First-principles data

- HfZrTi2O8 (C222, #21): DFT (PBEsol) direction-averaged optical dielectric constant 5.508
- tungsten digermanide (WGe2) (I4/mmm, #139), (001) facet, 16.6 Å slab: DFT (PBEsol) mean density of states in a window of roughly ±0.2 eV centred on EF 0.658 states/eV per atom
- germanium diselenide (GeSe2) (Fdd2, #43): PW91 (remark: doubtful: it includes the strain energy of another functional's geometry) heat of formation -0.26 eV atom⁻¹; vs measured: GeSe2 (phase not stated): formation enthalpy -93.2 kJ/mol (298.15 K)
- hcp copper (11-20), 3.8 Å slab: DFT (PBE) average nearest-neighbor distance ⟨dNN⟩ 2.480 angstrom, geometric slab thickness excluding atomic radii 2.450 angstrom, smallest interatomic separation 2.450 angstrom
- Ba3Zr2TiO9 (P-3m1, #164): DFT (PBE) GH 94.71 GPa, polycrystalline Young's modulus (Hill) 235.6 GPa, highest zone-center phonon frequency of the computed cell 755.3 cm^-1, VRH Poisson's ratio 0.244, longitudinal acoustic velocity (polycrystalline average) 6.791 km s⁻¹, polycrystalline transverse sound velocity 3.953 km s⁻¹
- E-phase TiNiSi (100), 9.1 Å slab: DFT (PBEsol) mean density of states in a window of roughly ±0.2 eV centred on EF 0.659 states/eV per atom
- rock-salt cesium iodide, Se_I, 1 out of 16: SevenNet-l3i5 (machine-learned potential) substitution energy 2.20 eV
- W2MoSi6 (I4/mmm, #139): DFT (PBEsol) V/N 13.4 Å3/atom
- Bi2O2Te (I4/mmm), (101) surface, 11.4 Å film: DFT (PBE) E_vac − E_VBM 4.13 eV
- Sb4Se3Te3 (Cm, #8), atomically thin sheet, 1L nanosheet: HSE06@PBE theoretical band gap 1.00 eV; vs measured: bulk Sb2Se1.5Te1.5 (alloy): optical gap 0.09 eV (optical properties)
- CrAsBr (R3m, #160), Si_As (site 2 of 2), Si doping level: 6.25%: DFT (PBEsol) theoretical HOMO-LUMO gap 0.142 eV
- Sn3GeO8 (Immm): DFT (PBEsol) theoretical density 6.728 g/cc, average nearest-neighbor distance ⟨dNN⟩ 1.969 angstrom, cell parameter a 6.257 angstrom, unit-cell parameter b 6.617 angstrom, c-axis lattice parameter 6.638 angstrom, mean interatomic distance between tin and its 6 nearest neighbouring atoms 2.056 angstrom
- zinc silicon nitride (ZnSiN2) (R3m, #160), V_Si×, 28-atom simulation cell: PBE+D3(BJ) largest host-atom relaxation distance 0.494 angstrom
- zinc-blende aluminum phosphide: DFT (PBEsol) direction-averaged optical dielectric constant 8.305, polarization-averaged long-wavelength refractive index 2.882, birefringence (ne − no) 0.000; vs measured: electronic permittivity 7.54, refractive index 2.97 (at the band-gap photon energy)
- zirconium nitride (ZrN) (P6_3/mmc, #194): optB86b-vdW mean density of states in a window of roughly ±0.2 eV centred on EF 0.254 states/eV per atom
- delafossite copper aluminum oxide (R-3m, #166), Cd_Al, 1 out of 7: DFT (PBEsol) total magnetic moment per cell 1 μB, highest spin magnetic moment among all atomic sites 0.112 μB